{"formula": "FePt", "sg": "Amm2", "xc": "MACE-MPA-0 (machine-learned potential)", "volume per atom [Å³ per atom]": 14.1, "measured": "FePt (P4/mmm): volume 13.80 Å³/atom (diffraction)"}
{"formula": "L12 TiPd3", "case": "biaxial ε∥ = +2%, (001) plane", "xc": "MEAM (force field)", "volume per atom [Å³ per atom]": 15.0, "measured": "unstrained TiPd3 (Pm-3m): volume 13.94 Å³/atom (diffraction)"}
{"formula": "In2BNP2", "sg": "Cm, No. 8", "case": "-2.25% [001] uniaxial strain", "xc": "DFT (r2SCAN)", "volume per atom [Å³ per atom]": 17.0}
{"formula": "CuAgHgSnSe4", "sg": "I-4, No. 82", "xc": "PET-MAD-S 1.6 (machine-learned potential)", "volume per atom [Å³ per atom]": 26.4}
{"formula": "NaLiO", "sg": "Cmmm, No. 65", "xc": "MACE-MPA-0+D3(BJ) (machine-learned potential)", "volume per atom [Å³ per atom]": 12.4}
{"formula": "CsAgMgTe2", "sg": "I-4m2, No. 119", "xc": "DFT-PBEsol", "volume per atom [Å³ per atom]": 32.2}
{"formula": "Zr2CoNi", "sg": "P21/m", "case": "at 8 GPa", "xc": "hybrid DFT (HSE06)", "volume per atom [Å³ per atom]": 15.3}
{"formula": "SnSiC", "sg": "P-3m1, No. 164", "case": "-3% [1-100] uniaxial strain", "xc": "SevenNet-0 (machine-learned potential)", "volume per atom [Å³ per atom]": 20.1}
{"formula": "Sr4OSe3", "sg": "P4/mmm, No. 123", "xc": "DFT (r2SCAN)", "volume per atom [Å³ per atom]": 28.0}
{"formula": "CsInF2Cl2", "sg": "P4/mmm, No. 123", "xc": "PBEsol+D3(BJ)", "volume per atom [Å³ per atom]": 24.3}
{"formula": "15R-ZnS", "sg": "R3m, No. 160", "case": "biaxial ε∥ = +4.5%, (0001) plane", "xc": "PET-MAD-S 1.6 (machine-learned potential)", "volume per atom [Å³ per atom]": 20.9, "measured": "unstrained ZnS (15-layer polytype, R3m): volume 19.85 Å³/atom (diffraction)"}
{"formula": "CsRbLi4Cl6", "sg": "C2/m", "xc": "OFR2", "volume per atom [Å³ per atom]": 22.8}
{"formula": "YScO2S", "sg": "P4mm, No. 99", "xc": "SevenNet-l3i5+D3(BJ) (machine-learned potential)", "volume per atom [Å³ per atom]": 16.9}
{"formula": "Nb4S5Se3", "sg": "P3m1", "xc": "HSE06+D3(BJ)", "volume per atom [Å³ per atom]": 19.1}
{"formula": "Ta2PtPd", "sg": "Cmmm, No. 65", "xc": "HSEsol", "volume per atom [Å³ per atom]": 15.7}
{"formula": "CdCo3O4", "sg": "R-3m, No. 166", "xc": "DFT (r2SCAN)", "remark": "not the ground state", "volume per atom [Å³ per atom]": 10.2}
{"formula": "Hf2N2S", "sg": "I4/mmm, No. 139", "xc": "SevenNet-l3i5 (machine-learned potential)", "volume per atom [Å³ per atom]": 20.1}
{"formula": "Cs2NaGaH6", "sg": "Fm-3m", "xc": "DFT (LDA)", "volume per atom [Å³ per atom]": 14.4}
{"formula": "PbSnSSe", "sg": "R3m, No. 160", "case": "+0.8% [1-100] uniaxial strain", "xc": "DFT (LDA)", "volume per atom [Å³ per atom]": 25.4}
{"formula": "NaAgN2O6", "sg": "R-3, No. 148", "xc": "DFT-PBEsol", "volume per atom [Å³ per atom]": 12.5}
{"formula": "Hf2Sn", "sg": "I4/mmm, No. 139", "xc": "HISS", "volume per atom [Å³ per atom]": 21.6}
{"formula": "NbWRu6Si4", "sg": "I4/mmm, No. 139", "xc": "HISS", "volume per atom [Å³ per atom]": 12.9}
{"formula": "FrAu2CuSe2", "sg": "C2/m, No. 12", "case": "+1% [010] uniaxial strain", "xc": "r²SCAN+D3(BJ)-ATM+SOC", "volume per atom [Å³ per atom]": 31.0}
{"formula": "Co2PdAl3", "sg": "P-3m1", "xc": "EAM (force field)", "volume per atom [Å³ per atom]": 14.0}